DFT results

## AlN, at 3 GPa
DFT (PBEsol) results
volume: 10.3 Å³/atom
experiment: AlN (P63mc) at ambient pressure: volume = 10.43 Å³/atom (diffraction)